Computed values

formula, space group, system, functional, remark, result, observed
antifluorite magnesium germanide (111) surface, #225, 7.3 Å thick layer, rSCAN, -, CBM depth below vacuum 2.54 eV, -
Cu2NiSn, #63, -, PBE, -, mean density of states in a window of roughly ±0.2 eV centred on E_F 0.464 states/eV per atom, -
PbSnBi2 (11-20) surface, #156, 5.1 Å thick layer, PBE, doubtful, mean density of states in a window of roughly ±0.2 eV centred on E_F 0.337 states/eV per atom, -
Cd2YBiO4Br2, #6, -, revPBE, doubtful, m_h* (harmonic average over directions) 1.732 m0, -
AlN, P-6m2, -, r²SCAN+rVV10, -, C44 38.73 GPa; VRH Poisson's ratio 0.290, "AlN (P63mc): Poisson's ratio 0.237 (ceramic, sintered, 4-6 um grains, 1-2% voids)"
Ge3Si5, #160, "C_Ge (site 3 of 3), on 1 of 12 sublattice sites", PET-MAD-S 1.6 (machine-learned potential), -, substitution energy 1.74 eV, -
Ge5C, I-4m2, -, PBEsol, -, lattice parameter a 3.747 Å; lattice constant c 16.15 Å; crystallographic density D_x 5.493 g cm⁻³; average nearest-neighbor distance 2.269 Å; minimum pair distance r_min (H atoms omitted) 2.145 Å, -
HfZrN2Cl2, #160, "V_N^{0} (next to 1 Hf and 3 Zr), supercell size: 24 atoms", PBE+D3(BJ), -, average nearest-neighbor outward relaxation at the defect site 0.016 Å; maximum host-atom displacement 0.115 Å, -
In2GaAlN4, #8, "In_Ga^{0} (site 1 of 2), supercell size: 32 atoms", HSE06@PBE, -, calculated largest energy gap near the Fermi level 1.564 eV; calculated energy gap between occupied and unoccupied states 1.564 eV, -
NaCl-type lutetium bismuthide, -, -, PBE, -, lattice parameter a 6.227 Å; crystallographic density D_x 10.56 g cm⁻³; average nearest-neighbor distance 3.113 Å; minimum interatomic distance 3.113 Å, a = 6.16 Å
Nb3N5 (001) surface, #63, 10.3 Å thick layer, PBE, -, average nearest-neighbor distance 1.941 Å; extent of the slab's atomic coordinates along the surface normal 9.121 Å; minimum interatomic distance 1.836 Å, -
baddeleyite-type NbNO (010) surface, -, 7.5 Å thick layer, HSE06@PBE, -, "calculated direct gap E_g,dir 1.915 eV", NbNO (P21/c): band gap 2.1 eV (film)
TaNbC (11-20) surface, #156, 6.2 Å thick layer, PBE, -, mean density of states in a window of roughly ±0.2 eV centred on E_F 0.889 states/eV per atom, -
FeSi-type ruthenium monosilicide, -, -, PBE0, -, calculated largest energy gap near the Fermi level 1.613 eV; calculated energy gap between occupied and unoccupied states 1.613 eV, band gap 0.31 eV (activated resistivity)
InAlN2 (11-20) surface, #160, 5.0 Å thick layer, PBE, -, CBM depth below vacuum 4.42 eV, -
Mo4S2SeTe5, #6, "V_Te^{0} (site 4 of 5), 24-atom supercell, referenced to the pure elements", r²SCAN+rVV10, doubtful: it includes the strain energy of another functional's geometry, ΔE_f 2.48 eV, -
La2YLuO6, #156, -, PBEsol, -, lattice parameter a 3.764 Å; lattice constant c 11.78 Å; crystallographic density D_x 7.325 g cm⁻³; average nearest-neighbor distance 2.289 Å; minimum interatomic distance 2.148 Å, -
RhCo2Pt3, #123, -, PET-OMat-S (machine-learned potential), -, cell volume per atom 13.9 Å³/atom, -
copper(II) bromide, #12, -, r²SCAN, -, calculated energy gap 0.00 eV, -
HfTiC (100) surface, #65, 3.5 Å thick layer, PBE, -, average nearest-neighbor distance 2.163 Å; extent of the slab's atomic coordinates along the surface normal 2.622 Å; minimum interatomic distance 2.091 Å, -
Ga4PN3, #215, -, optB88-vdW, -, ΔE_mix vs. F-43m GaP and F-43m GaN 202.5 meV/atom, -
Ni2GaAs (100) surface, #31, 6.9 Å thick layer, PBEsol, -, WF 4.74 eV, -
AlBP2, -, two-dimensional (2D) nanosheet, PBEsol, doubtful: the cell and its end members may not have kept one structure, alloy formation energy referenced to the corresponding BP and AlP sheets 203.0 meV/atom, -
Ni2GeSi (110) surface, #25, 4.6 Å thick layer, PET-OMat-S (machine-learned potential), -, E_surf 0.77 J/m², -